Calculated properties

Compound & Space group & System & Theory & Remark & Highest optical phonon frequency at Γ [cm-1] & measured \\
\hline
MgSnN2 & R3m & - & PET-OMAD-S+D3(BJ) (machine-learned potential) & without LO-TO splitting & 673 & - \\
PdPt2Fe & #123 & - & EAM (force field) & not the ground state; without LO-TO splitting & 219 & - \\
cubic caesium lithium molybdate & - & - & GGA-PBE & without LO-TO splitting & 924 & highest zone-centre phonon 925 cm⁻¹ (single crystal, stimulated Raman scattering) \\
VTiW2S8 & #35 & - & PET-OMAD-S (machine-learned potential) & without LO-TO splitting & 472 & - \\
Al2YSi2 & #164 & - & SevenNet-0 (machine-learned potential) & without LO-TO splitting & 341 & - \\
ZrTiSe4 & - & sheet & LDA & without LO-TO splitting & 290 & - \\
BaPI & #9 & +1.6% isotropic strain within the (010) plane & GGA-PBE & without LO-TO splitting & 195 & - \\
NbMoN2 & P-3m1 & - & SevenNet-l3i5 (machine-learned potential) & without LO-TO splitting & 431 & - \\
ordered AlP0.75As0.25 & #38 & - & GGA-PBE & without LO-TO splitting & 418 & - \\
Zr6CAs5 & #12 & - & SevenNet-l3i5 (machine-learned potential) & without LO-TO splitting & 524 & - \\
orthorhombic germanium(II) sulfide & #62 & +3.6% (100) biaxial strain, out-of-plane dimension fixed & rev-vdW-DF2 & without LO-TO splitting & 320 & - \\
SnS2 (stannic sulfide) & - & two-dimensional crystal & GGA-PBE & without LO-TO splitting & 343 & - \\
wurtzite mercury(II) selenide & - & using the CdSe cell parameters & GGA-PBE & without LO-TO splitting & 174 & unstrained HgSe (F-43m): highest zone-centre phonon 132 cm⁻¹ (far-infrared reflectivity) \\
ScRuLa2O6 & #123 & - & PET-OMat-S (machine-learned potential) & without LO-TO splitting & 745 & - \\
ordered Si0.5Ge0.5 & #119 & -0.8% isotropic strain within the (001) plane & GGA-PBEsol & without LO-TO splitting & 476 & Si0.5Ge0.5 (diamond-type random alloy, Fd-3m): highest zone-centre phonon 490 cm⁻¹ (film, 300 K, Raman scattering) \\
AlTiN2 & #123 & - & GGA-PBEsol & without LO-TO splitting & 602 & - \\
Al2LuLaO6 & #155 & - & SevenNet-0 (machine-learned potential) & without LO-TO splitting & 734 & - \\
LiO (dilithium peroxide) & #131 & using the AgO cell parameters & GGA-PBEsol & without LO-TO splitting & 314 & unstrained LiO (P63/mmc): highest zone-centre phonon 790 cm⁻¹ (powder, Raman) \\
GaSc5N6 & #123 & - & GGA-PBEsol & without LO-TO splitting & 683 & - \\
CuInTe2 & C2/m & - & PET-MAD-S 1.6 (machine-learned potential) & without LO-TO splitting & 145 & - \\
HgCdSeTe & #156 & under uniaxial strain of -0.5% in the [0001] direction & Stillinger-Weber (force field) & without LO-TO splitting & 241 & - \\
AlInPAs & #156 & - & GFN1-xTB (tight binding) & without LO-TO splitting & 409 & - \\
tetradymite-type Sb2SeTe2 & #166 & -0.8% isotropic strain within the (0001) plane & PET-OMat-S+D3(BJ) (machine-learned potential) & without LO-TO splitting & 185 & unstrained Sb2SeTe2 (rhombohedral tetradymite-type, R-3m): highest zone-centre phonon 168 cm⁻¹ (300 K, polarised micro-Raman) \\
SnSi2Ge3 & #44 & -2.4% isotropic strain within the (001) plane & MACE-MPA-0 (machine-learned potential) & without LO-TO splitting & 317 & - \\
AlBN2 & P3m1 & - & RPBE & without LO-TO splitting & 1008 & - \\
WN2 (tungsten dinitride) & #194 & - & PET-OMat-S (machine-learned potential) & without LO-TO splitting & 1078 & - \\
Rb2PtI6 & Fm-3m & -1.5% biaxial strain in the (001) plane & GGA-PBEsol & doubtful: the smearing may have much effect on the result; without LO-TO splitting & 185 & - \\
Fe4Ni3 & #12 & - & GGA-PBEsol & without LO-TO splitting & 302 & - \\
HfZrPb2O6 & #123 & - & MACE-MPA-0 (machine-learned potential) & without LO-TO splitting & 768 & - \\
Rb2Te (dirubidium telluride) & #194 & at 1.5 GPa & LDA & without LO-TO splitting & 127 & - \\
Cu6SeS5 & #156 & - & PET-OMat-S (machine-learned potential) & without LO-TO splitting & 426 & - \\
Sc2YN3 & #71 & under uniaxial strain of -0.5% in the [100] direction & r²SCAN & without LO-TO splitting & 560 & - \\